With OFR2, we obtain for Ni2Co3RuSi4 in P2/m a calculated E_gap of 0.00 eV.
With DFT (LDA), we obtain for CuFeBr2I2 in P1 a calculated E_gap of 0.36 eV.
Calculations on PtS2 in P63mc with GW (G0W0 from HSE06) yield a calculated E_gap of 1.89 eV. Measurements on PtS2 (P-3m1) find a band gap of 0.95 eV.
With HSE12s, we obtain for Ga2Al2NP3 in Cm a calculated E_gap of 1.02 eV.
Calculations on NbW2Pt2Al4 in C222 (at p = 8 GPa) with DFT (LDA) yield a calculated E_gap of 0.00 eV.
With DFT-HSE06, we obtain for Ge2ZrF8 in C2/m ([010] axis strained uniaxially by -0.5%) a calculated E_gap of 5.53 eV.
With DFT-HSE06, we obtain for BiTlF6 in Fm-3m ([001] axis strained uniaxially by -2.4%) a calculated E_gap of 3.36 eV.
Calculations on PuAl2 in P6/mmm with rev-vdW-DF2 (remark: not the ground state) yield a calculated E_gap of 0.00 eV. As measured, PuAl2 (MgCu2 type, Fd-3m) has a band gap of 0 eV (metallic, no gap).
With DFT-r2SCAN, we obtain for Li2SiF6 in P321 (on the lattice of Li2GeF6) a calculated E_gap of 9.20 eV.
Calculations on YbCuIn2 in Cmcm with HSEsol yield a calculated E_gap of 0.00 eV.
With M06-2X, we obtain for Tl2NbO3F in I4mm (remark: doubtful: the k-points may have missed a band edge, or a crossing of bands) a calculated E_gap of 5.83 eV.
With OFR2, we obtain for FeCo3B4 in Pm ([010] axis strained uniaxially by -0.75%) a calculated E_gap of 0.00 eV.
Calculations on ScAl3N4 in P-43m with RS-DDH yield a calculated E_gap of 4.73 eV.
With r2SCAN+D3(BJ), we obtain for C4H20B4Cl2N2O6 in P-1 (at 2 GPa) a calculated E_gap of 4.22 eV.
With DFT-PBEsol, we obtain for CuAg3Cd2Ge2S2Te6 in P1 (at p = 4 GPa) (remark: doubtful: this method may have relaxed the cell to another structure than the given one) a calculated E_gap of 0.49 eV.
With r2SCAN+D3(BJ), we obtain for HfVSe4 in P21/m (no spin) a calculated E_gap of 0.00 eV.
Calculations on Sr2GeO4 in I4/mmm with DFT (LDA) yield a calculated E_gap of 2.73 eV.
With DFT-HSE06, we obtain for BaBi2 in C2/m a calculated E_gap of 0.00 eV.
Calculations on chalcopyrite AgAlTe2 (at p = 4.5 GPa) with DD-r2SCANH yield a calculated E_gap of 2.63 eV. Measurements on AgAlTe2 (chalcopyrite, I-42d) at ambient pressure find a band gap of 2.2 eV.
With PBE0-1/3, we obtain for orthorhombic Bi2Se3 in Pnma (+1.5% shear strain between [010] and [001]) a calculated E_gap of 2.63 eV. In the lab, unstrained Bi2Se3 (rhombohedral tetradymite, R-3m) shows a band gap of 0.22 eV (10 K, luminescence).
Calculations on Se in C222_1 ([010] axis strained uniaxially by -1%) with HSE06+D3(BJ) yield a calculated E_gap of 1.61 eV. When unstrained Se (P3121) is measured, the band gap is 1.74 eV.
Calculations on Mg3GaSn4 in Pmmm with BEEF-vdW yield a calculated E_gap of 0.00 eV.
Calculations on Zr2Nb3CrN6 in P3m1 (↑↓↑↓ spin stacking of (0001) planes) with DFT-HSE06 yield a calculated E_gap of 0.00 eV.
Calculations on Sn2S3Se in P3m1 (biaxially strained by +3% in the (0001) plane) with HSE06@PBE yield a calculated E_gap of 1.53 eV.
Calculations on TiWPt2Al4 in Pmm2 (-1% biaxial strain in the (001) plane) with rMS-RPBEl yield a calculated E_gap of 0.00 eV.
With B3LYP, we obtain for In4TeS3 in C2/m (Cm ordering, 0% unlike pairs) a calculated E_gap of 1.78 eV.
With DFT-PBEsol, we obtain for Co9AgCu2 in P-1 (-1.5% biaxial strain in the (001) plane) a calculated E_gap of 0.00 eV.
With DFT (LDA), we obtain for AuCu2AsSe4 in P-42m a calculated E_gap of 0.00 eV.
Calculations on SrZn2O3 in Immm with DFT-PBEsol yield a calculated E_gap of 1.25 eV.
Calculations on Zn6STe5 in P3m1 with M06-2X yield a calculated E_gap of 4.01 eV.
With vdW-DF, we obtain for infinite-layer SrCuO2 in P4/mmm (-3.6% biaxial strain in the (100) plane, other dimensions held) a calculated E_gap of 0.00 eV. In experiments on unstrained SrCuO2 (phase not stated), the optical gap is 1.8 eV.
With DFT-r2SCAN, we obtain for Sn5C4O in Immm (biaxially strained by -3% in the (001) plane) a calculated E_gap of 0.00 eV.